First-principles data

Be3LaYAs4 (P-6m2)
functional: PBE
remark: doubtful: the cell and its end members may not have kept one structure
energy of mixing from Be3La2As4 and Be3Y2As4 in the P-6m2 structure: 23.43 meV/atom

Hf₂TiS₆ (C2/m), two-dimensional crystal, 2-layer
functional: PBE+D3(BJ)
mean distance to the nearest neighbour: 2.477 Å
height between the outermost atoms: 8.719 Å
mean spacing of the layers: 5.724 Å

Ga₂AlAs₃ (Imm2), (010) face, 12.1-Å-thick slab
functional: HSE06@PBE
ionization potential: 5.47 eV

ordered CdS₀.₆Se₀.₄ (I-4m2)
functional: PBEsol
calculated widest gap near the Fermi level: 0.713 eV
calculated gap between filled and empty levels: 0.713 eV

In₃P₂As (I-4m2), (100) face, 8.5-Å-thick slab
functional: PBE
electron affinity: 4.07 eV

TiCrO₄ (Pmn2₁), (100) face, 5.8-Å-thick slab
functional: PBEsol
net moment: 0.33 μB per atom

GeSi₂O₆ (C2), Si_Ge× defect, 36-atom simulation cell
functional: HSE06@PBE
calculated widest gap near the Fermi level: 6.846 eV
calculated gap between filled and empty levels: 6.846 eV

alpha-germanium telluride
functional: GW (G0W0@PBE)
remark: doubtful: the k-points may have missed a band edge, or a crossing of bands
calculated band gap: 0.55 eV
observed: optical gap = 0.5 eV

Li₈TiO₆ (P6₃cm), Fᵢ× defect, 30-atom simulation cell
functional: LDA
calculated widest gap near the Fermi level: 2.811 eV
calculated gap between filled and empty levels: 0.999 eV

InAlS₃ (P6₃/mmc), Sn_In defect, Sn doping level: 25%
functional: r2SCAN
lattice constant a: 3.959 Å
lattice constant c: 15.35 Å
mean distance from the doped site to its 6 nearest neighbours: 2.702 Å
change in volume per atom: 1.067 %

TiVO4 (I-4m2), (100) surface, 3.8 Å film
functional: PBEsol
work function: 4.65 eV

GeSc₂S₄ (I-4m2), (100) face, 7.8-Å-thick slab
functional: r2SCAN
ionization potential: 4.72 eV

hafnium ditelluride (P-3m1), two-dimensional crystal, 2-layer
functional: PBE+D3(BJ)
cleavage energy: 0.53 J/m²

AlGaN2 (P4/mmm)
functional: PBEsol
density: 5.835 g/cm³
mean distance to the nearest neighbour: 2.070 Å
mean distance from Al to its 6 nearest neighbours: 2.070 Å
mean distance from Ga to its 6 nearest neighbours: 2.070 Å

sulvanite copper niobium selenide (P-43m), Mo_Nb defect, 1 out of 4
functional: PBEsol+U
net spin moment of the cell: 0.998 μB
largest spin moment on one atom: 0.597 μB

AgSi₄ (Fmmm), (100) face, 7.4-Å-thick slab
functional: SCC-DFTB (tight binding)
density of states at the Fermi level: 0.275 states/eV per atom

SnGe₂N₄ (P2₁/m), Ga_Ge defect (site 1 of 2), 1 out of 12
functional: PBE0
calculated widest gap near the Fermi level: 1.664 eV
calculated gap between filled and empty levels: 1.043 eV
net spin moment of the cell: 1 μB
largest spin moment on one atom: 0.418 μB

C54 TiSi2 (Fddd), (100) surface, 6.0 Å film
functional: PBEsol
mean distance to the nearest neighbour: 2.472 Å
distance between the film's outermost nuclei: 4.678 Å
shortest distance between two atoms: 2.436 Å

Ga₂InP₃ (P3m1), Ge_Ga defect (site 1 of 2), 1 out of 8
functional: r2SCAN
remark: doubtful: the moment doesn't fit the electron count, so bands are partly filled on this k-mesh
net spin moment of the cell: 0.665 μB
largest spin moment on one atom: 0.118 μB

MgTiO3 (C2/m), (001) surface, 17.8 Å film
functional: LDA
calculated band gap: 2.05 eV
observed: bulk MgTiO3 (R-3): band gap = 3.7 eV (298 K)

PdAsBr (P212121)
functional: LAK
density of states within about 0.4 eV of the Fermi level: 0.365 states/eV per atom

W₂MoS₄Se₂ (Cm), Se_S× defect (site 1 of 4), 27-atom cell, chemical potentials of the pure elements
functional: PBE+D3(BJ)
defect formation energy: 0.60 eV

layered LiTiO₂, (11-20) face, 8.6-Å-thick slab
functional: r2SCAN
density of states within about 0.2 eV of the Fermi level: 0.210 states/eV per atom

nickel monosilicide (Pmmn), Zn_Ni defect, 1 out of 16
functional: LDA
density of states within about 0.4 eV of the Fermi level: 0.330 states/eV per atom

Li₂PtH₄ (I4/mmm)
functional: r2SCAN
mean electron mass: 0.37 electron masses

ordered BiSbSe₀.₅Te₂.₅, two-dimensional crystal
functional: r2SCAN
remark: doubtful
ionization potential: 5.30 eV

ordered Zr₀.₅Ti₀.₅O₂ (P2₁/m)
functional: PBEsol
energy of formation: -3.31 eV per atom
observed: ZrTiO4 (orthorhombic alpha-PbO2 type, disordered, Pbcn): formation enthalpy = -2015 kJ/mol (powder, 298 K, oxide-melt solution calorimetry with tabulated oxide enthalpies)

Ga2AlP2As (P3m1), In substituting for Ga (next to 1 As and 3 P), 1 in 8
functional: PBE0@PBE
calculated widest gap near the Fermi level: 2.804 eV
calculated gap between filled and empty levels: 2.804 eV

rock-salt lutetium monosulfide (Fm-3m), (110) face, 11.3-Å-thick slab
functional: PBEsol
remark: doubtful
density of states within about 0.2 eV of the Fermi level: 0.460 states/eV per atom

SnBi₂S₃ (Immm)
functional: PBE
density of states within about 0.4 eV of the Fermi level: 0.429 states/eV per atom

InAlPSb (P3m1)
functional: PBEsol
elastic constant C44: 22.29 GPa
Poisson's ratio (Hill average): 0.291
Vickers hardness (empirical estimate): 4.370 GPa
longitudinal speed of sound in a polycrystal: 4.663 km/s
transverse speed of sound in a polycrystal: 2.530 km/s
elastic Debye temperature: 280.0 K

FePtNi (P3m1), (11-20) face, 6.6-Å-thick slab
functional: PBEsol
mean distance to the nearest neighbour: 2.429 Å
distance between the film's outermost nuclei: 5.288 Å
shortest distance between two atoms: 2.345 Å